Benchmark for C6H20CuMnO16 (P-1)

Volume: calculated: r²SCAN+U+rVV10 8.38 Å³/atom | lab: 8.78 Å³/atom (293 K, diffraction)